DFT results

Q: What does r2SCAN give for ordered CaSe0.25Te0.75 [#65] (-3% [010] uniaxial strain) (remark: without LO-TO splitting)?
A: The highest-frequency Γ mode without LO–TO splitting is 251 cm-1.

When unstrained Au3Cu (Pm-3m) is measured, the volume is 15.76 Å³/atom (diffraction).
Task: estimate the LDA result for L12 Au3Cu (+2% (110) biaxial strain).
Answer: mean atomic volume 16 A^3/atom

Q: What does HSE06 give for Ca4Co2NiPtN4 [#69]?
A: The calculated bandgap is 0.0 eV.

Task: estimate the HSE06 result for Sn3InN [Pm-3m].
Answer: minimum optical phonon frequency ω_min at the Γ point (imaginary modes negative) -234.2 cm-1